Calculated properties

Crystal, Space group, Case, Theory, Remark, Result, experiment
Ag-Cu-Ti compound AgCu2Ti, "F-43m, cubic", -, SevenNet-0 (machine-learned potential), without LO-TO splitting, top optical phonon 181 cm⁻¹, -
zinc tin oxide ZnSn3O4, "I4mm, tetragonal", -1% uniaxial strain along [001], PBE+D3(BJ), -, "hole mass (harmonic mean over directions) 1.207 m_e; energy relative to the unstrained cell 0.303 meV/atom; uniaxial stress, positive in tension -0.356 GPa", -
InGa2ScN4, P-42m, -, GFN1-xTB (tight binding), -, bulk modulus 88 GPa, -
BiSbAs2O10, "P-1, triclinic", -, WC, -, mean electron mass 0.73 electron masses, -
Sr6N2PSb, "P4/mmm, tetragonal", -, PBE+D3(BJ), doubtful: it includes the strain energy of another functional's geometry, energy of formation -0.96 eV per atom, -
B6PSb5, "P3m1, trigonal", -, TPSS, -, hole mass (harmonic mean over directions) 0.215 m_e, -
CdZnSSe, "R3m, rhombohedral", -, DFT (PBEsol), -, lattice constant a 4.051 Å; lattice constant c 19.89 Å; density 5.088 g/cm³; mean distance to the nearest neighbour 2.400 Å, -
corundum-type Ti2O3, R-3c, -, DFT (PBEsol), doubtful: it includes the strain energy of another functional's geometry, energy of formation -3.01 eV per atom, "formation enthalpy = -1520.9 kJ/mol (β, 298 K)"
potassium molybdenum indium fluoride KMoIn2F6, "Fm-3m, cubic", -, MACE-MPA-0 (machine-learned potential), -, volume 19.9 Å³ per atom, -
GaBNAs, "P-6m2, hexagonal", -, RPBE+D3, -, theoretical smallest direct gap 0.667 eV, -
ruthenium germanide RuGe, "F-43m, cubic", -, DFT (PBE), -, theoretical smallest direct gap 0.322 eV, "RuGe (B20 cubic, P213): band gap = 0.15 eV (ceramic, electrical resistivity)"
magnesium mercury sulfide MgHgS2, "P-4m2, tetragonal", -3.6% biaxial strain in the (001) plane, PET-MAD-S 1.6 (machine-learned potential), -, volume 23.8 Å³ per atom, -
Hf2Zr5N7, C2/m, -, DFT (PBE), -, energy of formation -1.96 eV per atom, -
Cs2Zn3N2Se, P6/mmm, -, HSE06@PBE, -, theoretical band gap 0.99 eV, -
Sr2CoBi2O6, Cmmm, -, PBE+U, -, net moment 0.04 μB per atom, -
AuScSe2, P3m1, -1.2% biaxial strain in the (11-20) plane, DFT (PBEsol), -, lattice constant a 4.251 Å; lattice constant c 6.128 Å; density 6.845 g/cm³; mean distance to the nearest neighbour 2.589 Å; shortest distance from Se to its first shell of neighbours 2.557 Å; longest distance from Se to its first shell of neighbours 2.646 Å, -
hafnium aluminum carbide Hf3Al3C5, "P6_3/mmc, hexagonal", "+1% biaxial strain in the (0001) plane, other dimensions held", DFT (PBEsol), -, "density of states within about 0.4 eV of the Fermi level 0.085 states/eV per atom; energy relative to the unstrained cell 4.083 meV/atom; mean in-plane stress, positive in tension 5.426 GPa", -
hafnium titanium silicide HfTi7Si8, "Pm, monoclinic", -4.5% biaxial strain in the (001) plane, DFT (PBEsol), -, lattice constant a 4.780 Å; lattice constant b 6.954 Å; lattice constant c 6.828 Å; density 5.400 g/cm³; mean distance to the nearest neighbour 2.411 Å; shortest distance from Ti to its first shell of neighbours 2.467 Å, -
Ru-Cu-Al compound RuCuAl, "I4mm, tetragonal", -, DFT (PBEsol), -, lattice constant a 2.984 Å; lattice constant c 8.659 Å; density 8.254 g/cm³; mean distance to the nearest neighbour 2.535 Å, -
cubic ZnSe, -, +1% biaxial strain in the (001) plane, RPBE, -, theoretical smallest direct gap 1.145 eV, "unstrained ZnSe (zincblende, F-43m): band gap = 2.7 eV (298 K)"
titanium aluminum nitride Ti6AlN7, "C2/m, monoclinic", -, GFN1-xTB (tight binding), without LO-TO splitting, top optical phonon 474 cm⁻¹, -
PtS2, -, "sheet, +2% biaxial strain in its plane", DFT (PBE), -, ionization potential 6.33 eV, -
hafnium tin oxide HfSn3O8, "Pm, monoclinic", -0.8% uniaxial strain along [100], PBE0, -, theoretical smallest direct gap 4.700 eV, -
copper indium aluminum oxide Cu2InAlO4, "P-3m1, trigonal", -, WC, -, shear modulus (Hill average) 44.91 GPa; Young's modulus (Hill average) 122.6 GPa; elastic constant C11 204.1 GPa; elastic constant C12 84.42 GPa; elastic constant C13 107.0 GPa, -